Simulation summary

crystal & symmetry & case & method & remark & result & experiment \\
\hline
orthorhombic Bi2NaLiTe4 & Imma & 62% unlike-species pairs, Imma ordering & SOGGA & doubtful: it includes the strain energy of another functional's geometry & relative energy E_rel (reference: P2/m ordering) 56.02 meV atom⁻¹ & - \\
tetragonal CaRb2F2I2 & I4/mmm & - & PBEsol & - & average volume per atom 28 Å³ per atom & - \\
orthorhombic C8O4Te2 & Pnnm & - & HLE17 & - & hole conductivity effective mass (directional harmonic mean) 0.884 m_e & - \\
C22F14 & P21/c & - & r2SCAN-L & - & calculated lowest direct bandgap 0.622 eV & C22F14 (P21/c): optical gap = 1.78 eV (film, spectroscopic ellipsometry) \\